| compound | symmetry | system | method | remark | result | measured |
|---|---|---|---|---|---|---|
| InAl5As6 | P-3m1 | neutral F interstitial, 36-atom cell, from the pure elements | PET-MAD-S 1.6 (machine-learned potential) | - | E_form -2.8 eV | - |
| CsRbI2 | R-3m, rhombohedral | (11-20) face, 10.8 Å film | revPBE | - | electron affinity 0.9 eV | - |
| WMoO6 | Pm, monoclinic | - | DFT (r2SCAN) | doubtful | directional harmonic mean hole mass ⟨1/mh*⟩⁻¹ 1.742 m0 | - |
| HfPbSi4N8 | R3m, rhombohedral | - | GFN1-xTB (tight binding) | - | me* 0.48 m0 | - |
| GeSi2C2Sn | P3m1, trigonal | nitrogen dopant on a carbon site (next to 4 Si), 1 in 8 | DFT (LDA) | - | average DOS within approximately ±0.4 eV of the Fermi level 0.111 states/eV per atom | - |
| Ga7AlAs8 | Cm | neutral Ga vacancy (site 4 of 5), 32-atom cell, from the pure elements | DFT (LDA) | doubtful: it includes the strain energy of another functional's geometry | E_form 3.6 eV | - |
| body-centered cubic columbium | - | - | WC | - | average DOS within approximately ±0.2 eV of the Fermi level 1.541 states/eV per atom; Fermi-surface average of vF 5.531 10⁵ m/s | - |
| MoSeTe | P6_3mc, hexagonal | 2D sheet, 1 layer | optB86b-vdW | doubtful | electron affinity 4.3 eV | - |
| W2MoSiGe5 | C2 | - | RPBE | - | computed band-gap energy 0.0 eV | - |
| Bi2Sb2Se3Te3 | Cm, monoclinic | - | HSE06@PBE | - | computed band-gap energy 0.2 eV | - |
| SnGe | F-43m, cubic | (110) face, 8.8 Å film, hydrogen-capped | optB88-vdW | - | electron affinity 4.2 eV | - |
| NaNCO | R3m, rhombohedral | neutral nitrogen vacancy, 32-atom cell | rSCAN | - | M_tot per cell 1 μ_B; largest atomic spin magnetic moment 0.327 μ_B | - |
| CaCuP | P6_3/mmc, hexagonal | lead dopant on a copper site, 1 in 8 | DFT (r2SCAN) | - | average DOS within approximately ±0.4 eV of the Fermi level 0.259 states/eV per atom | - |
| manganese disulphide | P-1, triclinic | 2D sheet, 2 layers | DFT-PBE | doubtful | IP 5.5 eV | - |
| demicheleite-(I) (BiSI) | Pnma | (010) surface, 6.2 Å film | HSE06@PBE | - | computed band-gap energy 2.2 eV | bulk BiSI (Pnma): band gap 1.59 eV |
| Nb2MoReS8 | Pmm2, orthorhombic | neutral molybdenum antisite on the niobium site (site 1 of 2), 24-atom cell | r2SCAN+rVV10 | doubtful | average DOS within approximately ±0.4 eV of the Fermi level 0.132 states/eV per atom | - |